Computed values

| Crystal | Space group | System | expt. | Functional | Volume [Å³ per atom] |
|---|---|---|---|---|---|
| monoclinic SnPbGe₃Si₃ | Pm, No. 6 | -2% biaxial strain in the (001) plane | - | hybrid DFT (HSE06) | 24 |
| monoclinic ZnHgSe₂ | Cm, No. 8 | - | - | DFT (LDA) | 25 |
| trigonal Cd₂Al₂Se₅ | P3̄m1, No. 164 | - | - | r2SCAN+D3(BJ) | 24 |
| Cd2HgBe2Te5 | R3m | - | - | SevenNet-0+D3(BJ) (machine-learned potential) | 29 |
| monoclinic In₂SSe₂ | Cm, No. 8 | - | - | DFT-PBEsol | 27 |
| trigonal Pb₃SSe₂ | P3̄m1, No. 164 | - | - | DFT-PBEsol | 27 |
| Ag2CO3 | P21/m | at 7.5 GPa | Ag2CO3 (P21/m) at ambient pressure: volume = 12.57 Å³/atom (diffraction) | DFT (r2SCAN) | 11 |
| cubic Cs₂CuPbF₆ | Fm3̄m, No. 225 | - | - | DFT (r2SCAN) | 18 |
| orthorhombic MgZnS₂ | Pmc2₁, No. 26 | - | - | r2SCAN+D3(BJ)-ATM | 21 |
| Cu2HgGeSe2Te2 | Fmm2 | +1.6% biaxial strain in the (010) plane | - | DFT (LDA) | 25 |
| cubic GaSb | Fm3̄m, No. 225 | - | - | HISS | 23 |
| wolframite-type MgMoO₄ | P2/c, No. 13 | at 6 GPa | MgMoO4 (C2/m) at ambient pressure: volume = 13.23 Å³/atom (293 K, diffraction) | MACE-MPA-0 (machine-learned potential) | 11 |